When BiO2 (C2/c) (-2.4% uniaxial strain along [100]) is calculated with DD-RSH-CAM, the computed lowest direct bandgap is 2.981 eV. Measurements on unstrained BiO2 (C2/c) find an optical gap of 2.0 eV (at an unstated temperature).